Calculated properties

compound	symmetry	theory	volume per atom [A^3/atom]	expt.
KZn4(BO3)3	P2/c	GGA-PBE	13.3	volume = 12.70 Å³/atom (diffraction)